Simulation summary

TaBO4 (I41/a) was studied in PBE0, where its calculated least direct gap equals 5.70 eV, its density equals 8.78 g/cm³ and its energy above competing phases equals 221 meV/atom. As measured, TaBO4 (behierite, I41/amd) has a density of 7.86 g/cm³. Within DFT-r2SCAN, scandium niobate (ScNbO$_4$) (Pnc2) (nonmagnetic calculation) is found to have a calculated least direct gap of 3.82 eV. In experiments on ScNbO4 (monoclinic wolframite-type, P2/c), the band gap is 4.8 eV (powder, UV-vis diffuse reflectance). Within DFT-HSE06, Al(SeO3)Br·6H2O (R3c) is found to have a calculated least direct gap of 5.79 eV. Within DFT-HSE06, Hg$_5$Te$_2$Br$_{12}$ (P1) is found to have a calculated least direct gap of 2.40 eV. Within DFT-r2SCAN, Ba$_2$TaIrSe$_6$ (P$\bar{3}$m1) is found to have a calculated least direct gap of 0.79 eV. RbNaGeF6 (F-43m) was studied in DFT-HSE06, where its calculated least direct gap equals 8.62 eV. perovskite CaCrO$_3$ was studied in DFT-r2SCAN, where its calculated least direct gap equals 0.43 eV. Within DFT-HSE06, CaY$_2$Te$_4$ (P$\bar{3}$m1) is found to have a calculated least direct gap of 2.35 eV. Within HSEsol, tetragonal CsAuCl$_3$ perovskite is found to have a calculated least direct gap of 1.57 eV, a calculated band gap with spin-orbit coupling of 1.50 eV, a density of 4.84 g/cm³ and an energy above competing phases of -11 meV/atom. Within DFT-HSE06, BaCu2O4 (Fmmm) is found to have a calculated least direct gap of 3.00 eV. Within DFT-HSE06, RbLiLa$_2$S$_4$ (R$\bar{3}$m) is found to have a calculated least direct gap of 3.64 eV. CsCuZn$_2$Se$_3$ (P222$_1$) was studied in DFT-HSE06, where its calculated least direct gap equals 2.76 eV, its density equals 5.13 g/cm³ and its energy above competing phases equals 56 meV/atom. Within DFT-HSE06, YAuO$_2$ (R$\bar{3}$m) is found to have a calculated least direct gap of 3.60 eV, a density of 8.02 g/cm³ and an energy above competing phases of 30 meV/atom. WFeSn (F$\bar{4}$3m) was studied in DFT-HSE06, where its calculated least direct gap equals 1.67 eV. beta-sodium disulfide (P6$_3$/mmc) was studied in DFT-HSE06, where its calculated least direct gap equals 2.34 eV. Within DFT-r2SCAN, Li$_5$Ag$_5$Cu$_2$Se$_6$ (C2) is found to have a calculated least direct gap of 0.20 eV.